Simulation summary

[DFT-PBEsol] Sr2SiO4 (space group No. 139) (remark: without LO-TO splitting): highest Γ-point phonon frequency = 612 cm-1
[SevenNet-0 (machine-learned potential)] YRhSe (space group F-43m): atomic volume = 21.5 A^3/atom
[DFT-PBEsol] ZnIn2O4 (space group Imma): lowest ω_opt(Γ) (< 0 if imaginary) = 90.76 cm-1, average lattice thermal conductivity at 300 K = 11.34 W/(m K), Tr(κL)/3 at 300 K with zero isotopic mass variance = 11.39 W/(m K)
[SevenNet-l3i5 (machine-learned potential)] ZrAuGa (space group No. 216): GH = 24.02 GPa, Hill-averaged Young's modulus = 67.11 GPa, C11 = 141.0 GPa, C12 = 92.53 GPa, C44 = 23.87 GPa, Voigt-Reuss-Hill Poisson ratio ν_VRH = 0.397
[OFR2] AgAlSe2 (space group No. 156), -1.5% biaxial strain in the (0001) plane: atomic volume = 20.5 A^3/atom; vs experiment: unstrained AgAlSe2 (I-42d): volume 23.83 Å³/atom (diffraction)
[DFT (LDA)] In4AlAs2P3 (space group No. 44): formation energy per atom = -0.27 eV per atom
[PET-OMat-S (machine-learned potential)] ScTiNi4 (space group No. 216): GH = 68.16 GPa, Hill-averaged Young's modulus = 179.1 GPa, C11 = 231.3 GPa, C12 = 124.5 GPa, C44 = 80.24 GPa, Voigt-Reuss-Hill Poisson ratio ν_VRH = 0.314
[rVV10] IF3 (space group No. 36) (remark: doubtful: the cell's symmetry or starting geometry may have kept it from a lower structure): lowest ω_opt(Γ) (< 0 if imaginary) = 23.92 cm-1
[DFT-r2SCAN] TiHfCAs (space group No. 187): ρ_calc = 8.911 g/cm^3, average nearest-neighbor distance ⟨dNN⟩ = 2.359 angstrom, unit-cell edge length a = 3.345 angstrom, c-axis lattice parameter = 12.05 angstrom, mean distance between the hafnium site and the 3 closest atoms = 2.287 angstrom
[HSE06+D3] Mg2Ga2S3Te2 (space group No. 164): theoretical VBM–CBM gap = 2.11 eV
[DFT-r2SCAN] BeCu2SiTe4 (space group No. 121) (remark: without LO-TO splitting): highest Γ-point phonon frequency = 460 cm-1
[MS0] BeCd2ZnTe4 (space group No. 160), +3% biaxial strain in the (0001) plane: theoretical smallest direct gap = 1.301 eV
[MN15-L] Sc2CrN3 (space group No. 139), on the lattice of Sc2TiN3: mean density of states in a window of roughly ±0.2 eV centred on EF = 0.105 states/eV per atom, spin polarisation in the vicinity of the Fermi level = 100 %, largest atomic spin magnetic moment = 3.153 μ_B
[DFT (LDA)] MgZnSeS (space group No. 1), -2.4% biaxial strain in the (001) plane: strain energy = 6.698 meV per atom, mean in-plane stress σ∥ (positive = tensile) = -2.147 GPa
[DFT-HSE06] Ga2S2Te (space group No. 109), +1.5% uniaxial strain along [100]: theoretical VBM–CBM gap = 3.03 eV
[DFT-r2SCAN] Zn2GeSiSbAs3 (space group No. 1): average distance between Sb and its 4 nearest neighbours = 2.592 angstrom
[PBEsol+D3(BJ)] ε1-Cu3Ge, +0.75% biaxial strain in the (001) plane: theoretical VBM–CBM gap = 0.00 eV
[DFT-PBEsol] Ga4AsBi3 (space group No. 121), on the lattice of Ga4AsSb3: lowest ω_opt(Γ) (< 0 if imaginary) = 21.70 cm-1
[DFT-PBEsol] CsYTeSe (space group No. 160): formation energy per atom = -1.57 eV per atom
[DFT-PBEsol] HfCoNiSi3 (space group No. 160), +1% biaxial strain in the (0001) plane, other dimensions held: lowest ω_opt(Γ) (< 0 if imaginary) = 107.2 cm-1
[DFT-PBEsol] MgZnIn4O8 (space group No. 216), -1.5% uniaxial strain along [111]: atomic volume = 12.7 A^3/atom
[HISS] TaAlAg4 (space group No. 216): atomic volume = 17.9 A^3/atom
[DFT (LDA)] Ag2O (space group Fm-3m) (remark: without LO-TO splitting): highest Γ-point phonon frequency = 133 cm-1; vs experiment: Ag2O (Pn-3m): highest zone-centre phonon 540 cm⁻¹ (powder, 300 K, far-infrared absorption)
[PBEsol+D4] ordered Cs0.5Li0.5H (space group No. 160): atomic volume = 17.7 A^3/atom
[PET-MAD-S 1.6 (machine-learned potential)] In2Al2N3As (space group No. 6), -1% biaxial strain in the (001) plane (remark: without LO-TO splitting): highest Γ-point phonon frequency = 659 cm-1
[PET-OMat-S (machine-learned potential)] MgNb2Rh3 (space group No. 123) (remark: without LO-TO splitting): highest Γ-point phonon frequency = 291 cm-1
[WC] NaBaLaI6 (space group No. 143): atomic volume = 36.9 A^3/atom
[DFT-PBEsol] KAlTe2 (space group No. 140): lowest ω_opt(Γ) (< 0 if imaginary) = 60.30 cm-1, average lattice thermal conductivity at 300 K = 1.960 W/(m K), lattice thermal conductivity perpendicular to the c axis at 300 K = 0.972 W/(m K), lattice thermal conductivity in the c direction at 300 K = 3.937 W/(m K), Tr(κL)/3 at 300 K with zero isotopic mass variance = 1.984 W/(m K)
[GFN1-xTB (tight binding)] SnGe5 (space group No. 44): atomic volume = 25.4 A^3/atom
[PET-OMAD-S (machine-learned potential)] TaSi2C3 (space group P3m1): GH = 91.04 GPa, Hill-averaged Young's modulus = 237.9 GPa, C11 = 379.1 GPa, C12 = 97.04 GPa, C13 = 118.8 GPa, C33 = 419.6 GPa
[PET-OMat-S (machine-learned potential)] CaSc2Cu3 (space group No. 123): formation energy per atom = -0.21 eV per atom
[DFT-PBEsol] Sc2Ru4BCSi2 (space group No. 38) (remark: without LO-TO splitting): highest Γ-point phonon frequency = 596 cm-1